Computed values

Task: estimate the r2SCAN result for Ge substituting for Sb in Sc4BiSb2 (I-42d) (1 in 8).
Answer: lattice constant a 8.758 Å, lattice constant c 8.642 Å, mean distance from the doped site to its 8 nearest neighbours 2.898 Å and change in volume per atom -1.073 %

Q: What does OFR2 give for substitutional Br on the Se site (BrSe) in Y₅NiSe₄ (I4/m) (sublattice concentration 1/12)?
A: The density of states within about 0.4 eV of the Fermi level is 0.595 states/eV per atom.

Task: estimate the HSE06 result for the (100) surface of NiZrGeAs (P4/nmm) (7.4 Å film).
Answer: density of states within about 0.2 eV of the Fermi level 0.547 states/eV per atom

Q: What does HSE06+D3 give for an atomically thin sheet of ordered MoSe₁.₇₅S₀.₂₅ (R3m) (thickness 1 layer)?
A: The calculated smallest direct gap is 2.066 eV.

Task: estimate the PBEsol result for Cl substituting for I in MgHgI2 (P63/mmc) (6.25% Cl) (remark: doubtful: the cell's symmetry or starting geometry may have kept it from a lower structure).
Answer: calculated widest gap near the Fermi level 2.671 eV and calculated gap between filled and empty levels 2.671 eV

Task: estimate the r2SCAN result for substitutional Ti on the Ta site (TiTa) (6-fold site) in ZrTa₂ (P6₃/mmc) (sublattice concentration 1/24).
Answer: density of states within about 0.4 eV of the Fermi level 1.475 states/eV per atom

Task: estimate the HSE06 result for the (110) facet of IrPdCuGa (F4̄3m) (6.3 Å thick film).
Answer: density of states within about 0.2 eV of the Fermi level 0.455 states/eV per atom

Q: What does HSE06 give for ordered CdSe₀.₂S₀.₄Te₀.₄ (Cm)?
A: The mean distance from S to its 4 nearest neighbours is 2.584 Å and the mean distance from Se to its 4 nearest neighbours is 2.668 Å.

Task: estimate the HSE06 result for substitutional Y on the Ti site (YTi) in B11 TiAg (sublattice concentration 1/16).
Answer: density of states within about 0.4 eV of the Fermi level 0.314 states/eV per atom

Task: estimate the HSE06 result for substitutional Zn on the Cu site (ZnCu) in Sr₃Au₄Cu₂ (C2/m) (sublattice concentration 1/6).
Answer: substitution energy -0.29 eV

Q: What does r2SCAN give for the (100) facet of RbCa₂Cl₅ (Immm) (10.5 Å thick film)?
A: The calculated band gap is 4.89 eV.

Q: What does optB88-vdW give for NiGaF₆ (R3̄)?
A: The density of states within about 0.4 eV of the Fermi level is 0.329 states/eV per atom, the spin polarisation near the Fermi level is 93.72 % and the largest spin moment on one atom is 0.803 μB.

Task: estimate the r2SCAN result for the (110) surface of Pt5Au (P4/mmm) (5.9 Å film).
Answer: surface energy 1.90 J/m2

Q: What does PBEsol give for Sc₂Ni₂O₇ (Fd3̄m)?
A: The lattice constant a is 9.424 Å.

Q: What does GW (G₀W₀@PBEsol) give for ZnInPSe (R3m)?
A: The calculated band gap is 1.52 eV.

Q: What does MACE-MPA-0 (machine-learned potential) give for the (110) facet of Mn₄CuAl₅ (P4/mmm) (5.8 Å thick film)?
A: The surface energy is 1.67 J/m2.

Task: estimate the LDA result for LiVSe₂ (R3m) (remark: doubtful).
Answer: mean electronic relative permittivity 16.56 and long-wavelength refractive index (mean over directions) 4.070

Q: What does r2SCAN give for the (100) facet of FrAuI₂Cl (I4/mmm) (4.1 Å thick film)?
A: The calculated band gap is 0.80 eV.

Task: estimate the PBEsol result for a (101) surface slab of RuIrCu (thickness of about 10 Å, with substitution of the outermost Cu by Rh).
Answer: work function 4.89 eV

Task: estimate the HISS result for TlFeBr₄ (Pnna) (remark: not the ground state).
Answer: calculated band gap 3.43 eV

Task: estimate the SCAN result for a neutral Al vacancy in ZrRuAl (P31m) (27-atom cell, from the pure elements) (remark: doubtful: it includes the strain energy of another functional's geometry).
Answer: formation energy 3.06 eV

Q: What does PET-OMat-S (machine-learned potential) give for substitutional Bi on the Se site (BiSe) (site 2 of 4) in TaMo₄S₆Se₄ (Cm) (sublattice concentration 1/8) (remark: doubtful: it includes the strain energy of another functional's geometry)?
A: The substitution energy is 1.62 eV.

Task: estimate the rVV10 result for substitutional Cd on the Sb site (CdSb) (site 1 of 2) in GeSb₂Te₄ (R3m) (sublattice concentration 1/8) (remark: doubtful).
Answer: substitution energy -0.25 eV

Q: What does HSE06 give for the (112̄0) facet of ScZrCu₄Ga₂ (P6̄m2) (8.3 Å thick film)?
A: The work function is 4.27 eV.

Q: What does optB88-vdW give for Mg₂YPd₄Al (R3̄m)?
A: The density of states within about 0.2 eV of the Fermi level is 0.410 states/eV per atom.

Task: estimate the PBEsol result for a neutral Ir-on-Ca antisite in CaIr4Si2 (P42/mnm) (28-atom cell, from the pure elements).
Answer: formation energy 4.26 eV

Q: What does r2SCAN give for a neutral missing Cu atom (VCu) in a sheet of CuGeO₃ (supercell of 30 atoms) (remark: not the ground state; doubtful)?
A: The work function is 7.07 eV.

Q: What does HISS give for the (112̄0) facet of 1T-PdSe₂ (9.4 Å thick film)?
A: The work function is 5.17 eV.
As measured, PdSe2 (puckered pentagonal layered, Pbca) has a work function of 4.88 eV (film, 20 layers, Kelvin probe force microscopy).

Task: estimate the r²SCAN+SOC result for Ta substituting for Nb (site 1 of 2) in NbC (P63/mmc) (1 in 24).
Answer: density of states within about 0.4 eV of the Fermi level 0.370 states/eV per atom

Task: estimate the optB88-vdW result for the (110) facet of BaScZn₂ (P4/mmm) (7.5 Å thick film) (remark: doubtful: it includes the strain energy of another functional's geometry).
Answer: surface energy 0.97 J/m2

Q: What does r²SCAN+D3(BJ) give for a neutral In vacancy (next to 2 As and 2 S) in AgIn3As2S2 (P-4m2) (32-atom cell, from the pure elements) (remark: doubtful: it includes the strain energy of another functional's geometry)?
A: The formation energy is 4.13 eV.

Task: estimate the r²SCAN+D3(BJ) result for a neutral native I interstitial (Iᵢ) in I (P2/c) (32-atom supercell, referenced to the pure elements) (remark: doubtful: it includes the strain energy of another functional's geometry).
Answer: formation energy 1.71 eV